Simulation summary

We ran WC on HfZrSiGe in Pm and found that its electronic density of states near the Fermi level (within about 0.4 eV) is 0.338 states/eV per atom. We ran PET-OMat-S (machine-learned potential) on Sr2CaMoO6 in Fm-3m (at 3 GPa) and found that its lowest zone-centre optic mode frequency (negative when imaginary) is -178.4 cm-1. When alpha-W is calculated with PBE, the elastic constant C44 is 144.9 GPa, the Poisson's ratio (Hill) is 0.290, the longitudinal sound speed in the polycrystalline material is 5.176 km s⁻¹, the vt (polycrystal) is 2.816 km s⁻¹ and the θD from elastic constants is 370.2 K. As measured, it has a C44 of 157 GPa (bcc, single crystal), a Poisson's ratio of 0.28 (bcc), a longitudinal speed of sound of 5180 m/s (298 K, annealed), a transverse speed of sound of 2870 m/s, or 2.87 km/s (bcc) and a Debye temperature of 388 K (calorimetric). We ran PBEsol on ZrSiO₄ in F-43m (remark: without LO-TO splitting) and found that its ω_max(Γ) is 1045 cm-1. In experiments on ZrSiO4 (zircon, tetragonal, I41/amd), the highest zone-centre phonon is 1008 cm⁻¹ (Raman spectroscopy). We ran PBE on PtPd5Si3 in Amm2 (+1.5% uniaxial strain along [001]) and found that its cell volume per atom is 14.6 Å3/atom. When the titanium selenide TiSe₂ in P-3m1 (constrained to the SnSe₂ lattice) is calculated with LDA, the average Fermi velocity is 2.095 10⁵ m/s. We ran RPBE on CdCu2O3 in P3m1 and found that its cell volume per atom is 13.9 Å3/atom. When Cd₄SSeTe₂ in P3m1 is calculated with MACE-MPA-0 (machine-learned potential), the B0 is 37 GPa. We ran PBE on Cr₉GaGeSi in Pmm2 and found that its cell volume per atom is 11.9 Å3/atom. When an ultrathin sheet of Sn₃S₄Se₂ is calculated with PBEsol, the calculated Eg is 1.00 eV. When Na2CuGe2O6 in P21/c is calculated with PBEsol (remark: doubtful), the reciprocal of the direction-averaged inverse hole effective mass is 9.193 m₀. We ran PET-MAD-S 1.6 (machine-learned potential) on an ultrathin sheet of HfSSe (ε_biax = +1% in plane) and found that its strain energy is 2.130 meV atom⁻¹ and its average in-plane stress σ2D (+ tensile, − compressive) is 0.837 N/m. We ran PBE on Mg5ZnO6 in C2/m (+2% biaxial strain in the (001) plane, other dimensions held) (remark: doubtful) and found that its reciprocal of the direction-averaged inverse hole effective mass is 1.652 m₀. When RuPb₂ intermetallic in Pnnm (constrained to the RuSb₂ lattice) is calculated with PBEsol, the electronic density of states near the Fermi level (within about 0.2 eV) is 0.513 states/eV per atom. When the hafnium zirconium oxide HfZr₃O₈ in R-3m (at 7.5 GPa) is calculated with PBE, the a is 3.576 angstrom, the lattice parameter c is 35.05 angstrom, the crystallographic density Dx is 7.444 g cm⁻³ and the avg. NN distance rNN is 2.186 angstrom. When InBN₂ in R3m (at 5 GPa) is calculated with optB88-vdW, the reciprocal of the direction-averaged inverse hole effective mass is 0.351 m₀. When the tin silicide SnSi₅ in P3m1 is calculated with PBE, the cell volume per atom is 22.8 Å3/atom. When TaMo3C4 in Pm-3m is calculated with r2SCAN, the lowest zone-centre optic mode frequency (negative when imaginary) is -86.08 cm-1. When the potassium yttrium hafnium oxide KYHf₂O₆ in P4/mmm is calculated with PBE, the calculated Eg is 3.08 eV. When VLiI2F in C2/m (on the lattice of VCuI2F) is calculated with PBEsol, the net spin moment is 0.00 μ_B/atom. When PbSi₅N₈ in Pm (constrained to the GeSi₅N₈ lattice) is calculated with PBEsol, the calculated Eg is 1.60 eV. When the barium strontium tin oxide Ba₄SrSn₅O₁₅ in P4/mmm is calculated with rigid-ion Morse (force field), the cell volume per atom is 13.9 Å3/atom. We ran PBEsol on LiSbS2 in P4/mmm and found that its formation energy is -0.70 eV/atom. When NiAs-type CrTe is calculated with PBEsol, the a is 4.029 angstrom, the lattice parameter c is 5.905 angstrom, the crystallographic density Dx is 7.186 g cm⁻³, the avg. NN distance rNN is 2.755 angstrom, the minimum first-shell distance around Cr is 2.755 angstrom and the maximum distance from Cr to its first-shell neighbors is 2.953 angstrom. As measured, CrTe (P63/mmc) has a = 3.997, c = 6.222 Å (NiAs-type hexagonal). We ran PBE on MgPb4Se3Te2 in Cm (+1.5% shear strain between [100] and [010]) and found that its me* is 0.20 m₀. We ran LDA on Ge₂CO₂ in I-4m2 (biaxially strained by -2.4% in the (001) plane) and found that its cell volume per atom is 11.2 Å3/atom. When Al₄PAs₃ in R3m is calculated with LDA, the reciprocal of the direction-averaged inverse hole effective mass is 0.271 m₀. When NbO2 in I41/amd (+1% uniaxial strain along [110]) is calculated with PET-MAD-S 1.6 (machine-learned potential), the cell volume per atom is 12.0 Å3/atom. Experimentally, unstrained NbO2 (I41/a) has a volume of 11.72 Å³/atom (diffraction). We ran PET-OMat-S (machine-learned potential) on VSiC₂ in P6₃mc and found that its Hill-averaged shear modulus GH is 85.60 GPa, its isotropic Young's modulus in the Voigt–Reuss–Hill (VRH) scheme is 223.9 GPa, its elastic constant C11 is 342.3 GPa, its elastic constant C12 is 124.8 GPa, its elastic constant C13 is 108.6 GPa and its elastic constant C33 is 379.4 GPa. When GeF₂ in Pnma ((001) biaxial strain, ε∥ = +1.5%, ε⊥ = 0) is calculated with LDA (remark: doubtful), the reciprocal of the direction-averaged inverse hole effective mass is 5.896 m₀. We ran PBE+D3 on Sb₂Se₂Te in R-3m ((0001) biaxial strain, ε∥ = +3%, ε⊥ = 0) and found that its lowest zone-centre optic mode frequency (negative when imaginary) is 40.92 cm-1. We ran PBE+D3 on Hg₃Bi₂S₂Cl₈ in C2/m (remark: doubtful: it includes the strain energy of another functional's geometry) and found that its formation energy is -0.83 eV/atom.